Calculated properties

At the GW (G0W0 from PBE) level, ordered Ga1.5Al0.5O3 (space group R3) (under biaxial strain of +2% in the (0001) plane) shows a theoretical min. direct gap of 4.496 eV. When Ga1.5Al0.5O3 (alloy, monoclinic beta, C2/m) is measured, the band gap is 5.15 eV (film, XPS energy loss onset). At the GW (G0W0 from PBE) level, TiSiO4 (space group Cmmm) (+1.6% biaxial strain in the (010) plane, other dimensions held) shows a theoretical min. direct gap of 2.740 eV. According to B3LYP, ordered Hf0.25Zr0.75O2 (space group P-4m2) has a theoretical min. direct gap of 6.062 eV. According to PBE+D3(BJ), SnO (space group Cmce) (relaxed from Cmc2_1) has a theoretical min. direct gap of 1.577 eV. In the lab, SnO (P4/nmm) shows a smallest direct gap of 2.27 eV. According to HSE06@PBE, LaYAl2O6 (space group P4/mmm) (at a pressure of 7.5 GPa) has a theoretical min. direct gap of 5.351 eV. At the GFN1-xTB (tight binding) level, karrooite (MgTi2O5) (+2.25% shear, axes [010] and [001]) shows a theoretical min. direct gap of 1.812 eV. In the lab, unstrained MgTi2O5 (pseudobrookite, Cmcm) shows a band gap of 3.4 eV. At the hybrid DFT (HSE06) level, HgZnSe2 (space group P-3m1) shows a theoretical min. direct gap of 1.213 eV. According to LAK, Mg2Sb2O7 (space group C2/m) has a theoretical min. direct gap of 3.309 eV.